Calculated properties

[r2SCAN] SnCrO2 in P63/mmc, #194, Al_Cr, site fraction 1/8: cell length a = 3.046 Å, lattice constant c = 13.09 Å, average distance from the impurity site to the 6 nearest atoms = 1.957 Å, relative change in volume per atom = -0.840 %
[r2SCAN] Mo3Nb in Fm-3m, #225, Mn_Mo (next to 8 Mo), 8.33% Mn-doped: cell length a = 6.326 Å, average distance from the impurity site to the 8 nearest atoms = 2.719 Å, relative change in volume per atom = -1.962 %
[PBEsol] SnMnAgSe4 in Imma, #74, Cu_Ag, site fraction 1/4: cell length a = 7.495 Å, b-axis lattice constant = 7.750 Å, lattice constant c = 10.85 Å, average distance from the impurity site to the 4 nearest atoms = 2.421 Å, relative change in volume per atom = -1.663 %
[r2SCAN] rutile-type ruthenia, Zr_Ru, 12.5% Zr-doped: cell length a = 4.550 Å, lattice constant c = 3.105 Å, average distance from the impurity site to the 6 nearest atoms = 2.075 Å, relative change in volume per atom = 3.080 %
[r2SCAN] AgAl3 in P4/nmm: cell length a = 2.860 Å, lattice constant c = 15.91 Å, calculated density = 4.817 g/cm^3, average nearest-neighbor distance = 2.828 Å, minimum interatomic distance = 2.819 Å
[r2SCAN] Al2Sr3Si2 in Immm, #71: cell length a = 4.205 Å, b-axis lattice constant = 4.855 Å, lattice constant c = 19.18 Å, calculated density = 3.164 g/cm^3, average nearest-neighbor distance = 2.880 Å, minimum interatomic distance = 2.517 Å; vs lab value: a = 4.07, b = 4.825, c = 18.991 Å (diffraction, on the paper's own axes)
[PBEsol] K2CdSiTe4, (100) film, about 13 Å thick (on the ordered crystal's own axes): cell length a = 7.106 Å, b-axis lattice constant = 8.455 Å, average nearest-neighbor distance = 2.819 Å, thickness between the outermost atoms = 11.40 Å
[PBEsol] L12 Pt3Mn: cell length a = 3.873 Å, calculated density = 18.30 g/cm^3, average nearest-neighbor distance = 2.739 Å, minimum interatomic distance = 2.739 Å; vs lab value: a = 3.89 Å (Cu3Au type, X-ray diffraction)
[r2SCAN] AuBa2P in R-3m, #166: cell length a = 4.707 Å, lattice constant c = 23.02 Å
[r2SCAN] post-perovskite magnesium metagermanate in Cmcm, #63, Ir_Mg, site fraction 1/6: cell length a = 2.811 Å, b-axis lattice constant = 9.527 Å, lattice constant c = 7.064 Å, average distance from the impurity site to the 8 nearest atoms = 2.367 Å, relative change in volume per atom = 3.964 %
[r2SCAN] In4PAsSb2 in P-4m2: cell length a = 4.443 Å, lattice constant c = 12.57 Å
[r2SCAN] Heusler AlCo2Ta, Au_Co, site fraction 1/16: cell length a = 5.971 Å, average distance from the impurity site to the 8 nearest atoms = 2.682 Å, relative change in volume per atom = 2.554 %
[r²SCAN+D3(BJ)] 1T-niobium(IV) sulfide in P-3m1, #164, Pd_Nb, site fraction 1/9: cell length a = 3.402 Å, lattice constant c = 5.799 Å, average distance from the impurity site to the 6 nearest atoms = 2.400 Å, relative change in volume per atom = 0.575 %
[r2SCAN] A15 niobium-three-tin: cell length a = 5.303 Å, calculated density = 8.852 g/cm^3, average nearest-neighbor distance = 2.730 Å, average distance from Sn to its 12 nearest neighbors = 2.964 Å; vs lab value: a = 5.291 Å (beta-W type, constant across 50-90 at.% Nb samples), density 8.92 g/cm³ (Cr3Si type, from X-ray cell, X-ray density)
[r2SCAN] L21 AlCo2Mn, Be_Co, site fraction 1/16: cell length a = 5.676 Å, average distance from the impurity site to the 8 nearest atoms = 2.494 Å, relative change in volume per atom = 0.803 %
[r²SCAN+D3(BJ)] Sn5Mg3O8 in Pm, #6: cell length a = 4.405 Å, b-axis lattice constant = 3.927 Å, lattice constant c = 14.12 Å
[HSE06] InRbCs2I4 in P2/m, #10, Te_I (next to 3 Cs, 1 In and 2 Rb), site fraction 1/16: cell length a = 9.290 Å, b-axis lattice constant = 5.376 Å, lattice constant c = 9.185 Å, average distance from the impurity site to the 6 nearest atoms = 3.657 Å, relative change in volume per atom = 1.321 %
[r2SCAN] Cd3CaO4 in P4/mmm, #123, Sb_Cd (site 2 of 2), 16.7% Sb-doped: cell length a = 3.442 Å, lattice constant c = 9.434 Å, average distance from the impurity site to the 6 nearest atoms = 2.381 Å, relative change in volume per atom = 4.752 %
[r2SCAN] SnInAu in P42/mmc, #131, Al_Sn, site fraction 1/8: cell length a = 4.668 Å, lattice constant c = 6.603 Å, average distance from the impurity site to the 4 nearest atoms = 2.696 Å, relative change in volume per atom = -1.813 %
[r2SCAN] Ta2Nb6AsP7 in Amm2, Mo substituting for Nb (site 4 of 4), 1 in 12: cell length a = 3.351 Å, b-axis lattice constant = 6.676 Å, lattice constant c = 22.90 Å, average distance from the impurity site to the 6 nearest atoms = 2.531 Å, relative change in volume per atom = -0.730 %
[r2SCAN] UB2 in P6/mmm, La substituting for U, 1 in 12: cell length a = 3.094 Å, lattice constant c = 4.049 Å, average distance from the impurity site to the 12 nearest atoms = 2.745 Å, relative change in volume per atom = 1.810 %
[HSE06] ZrW2O8 in Pmn21: cell length a = 5.924 Å, b-axis lattice constant = 7.308 Å, lattice constant c = 9.188 Å
[r2SCAN] Zn3Zr17HfN3 in P1, #1: cell length a = 7.687 Å, b-axis lattice constant = 7.739 Å, lattice constant c = 8.893 Å
[r2SCAN] Au4PdY in R3m, #160, In_Au (6-fold site), site fraction 1/16: cell length a = 5.487 Å, lattice constant c = 13.25 Å, average distance from the impurity site to the 6 nearest atoms = 2.708 Å, relative change in volume per atom = 0.789 %